{"compound": "diopside (CaMgSi2O6)", "space_group": "C2/c", "expt.": "bulk modulus = 113 GPa (diopside)", "method": "LAK", "bulk elastic modulus [GPa]": 121}
{"compound": "rock-salt SrTe", "space_group": "Fm-3m", "expt.": "bulk modulus = 39.5 GPa (powder)", "method": "RPBE", "bulk elastic modulus [GPa]": 29}